compound	space group	theory	cell volume per atom [Å³ per atom]	lab value
C5H5NO	P41212	r2SCAN+D3(BJ)	9.0	volume 8.82 Å³/atom (295 K, diffraction)